Computed values

NbKO3 in Amm2, at 10 GPa by TASK => average electron effective mass 0.46 mₑ
AlGaBP3 in Cm by DFT (PBEsol) => frequency of the lowest Γ-point optical mode (negative values denote imaginary frequencies) 116.0 cm^-1
MoLa2O6 in I-42m, at 3 GPa by DFT (PBEsol) => average volume per atom 15.8 A^3/atom; vs measured: MoLa2O6 (I-42m) at ambient pressure: volume = 14.85 Å³/atom (diffraction)
In2NiIrMg4 in P-6m2, on the lattice of Mg4IrPtIn2 by DFT (PBEsol) => bulk elastic modulus 72 GPa
Sn3V2S10 in C2/m by HSE06+D3(BJ) => average DOS within approximately ±0.4 eV of the Fermi level 0.296 states/eV per atom
Ni8PdAuSn2 in P-1, at 5 GPa by PET-OMat-S (machine-learned potential) => average volume per atom 12.8 A^3/atom
TiSeO in P3_1 by DFT (PBEsol) => elastic tensor component C13 8.09 GPa, elastic tensor component C33 35.69 GPa, elastic tensor component C44 6.98 GPa, Voigt-Reuss-Hill Poisson ratio ν_VRH 0.333, polycrystalline longitudinal sound velocity 2.610 km/s, polycrystalline shear wave velocity 1.308 km/s
Ni2CoVSi8 in R-3m, at 6 GPa by r2SCAN meta-GGA => cell length a 3.698 angstrom, length of lattice vector c 39.12 angstrom, D_calc 4.859 g/cm3, mean nearest-neighbour (NN) spacing 2.293 angstrom, mean V-site bond distance (CN = 8) 2.461 angstrom
ZrIn2Cl6 in P-31m by HSE06 hybrid DFT => calculated bandgap 3.01 eV
TiBaO3 in I4/m by DFT (PBEsol) => average volume per atom 15.1 A^3/atom; vs measured: TiBaO3 (R3m): volume = 12.83 Å³/atom (diffraction)
CsBiS2 in R3m by DFT (PBEsol) => elastic tensor component C13 25.92 GPa, elastic tensor component C33 76.41 GPa, elastic tensor component C44 21.16 GPa, Voigt-Reuss-Hill Poisson ratio ν_VRH 0.279, polycrystalline longitudinal sound velocity 3.457 km/s, polycrystalline shear wave velocity 1.913 km/s
Ge7S2SeTe4 in R3m by HSE06 hybrid DFT => calculated minimum vertical band gap 0.895 eV
Cd2K2STeSe in Cm, +1.5% biaxial strain in the (001) plane, other dimensions held by DFT (PBEsol) => average electron effective mass 0.19 mₑ
C6H5FN2 in P-1, at 3 GPa by r²SCAN+D3(BJ) => distance from N to its farthest first-shell neighbor 1.407 angstrom, ΔV/V_0 -14.14 %
SnZrCa2S6 in P2_1/c, -0.8% biaxial strain in the (001) plane by DFT (PBEsol) => average volume per atom 21.4 A^3/atom
CaHOBr in P63mc by DFT-LDA => harmonic mean of the directional hole effective masses 0.979 mₑ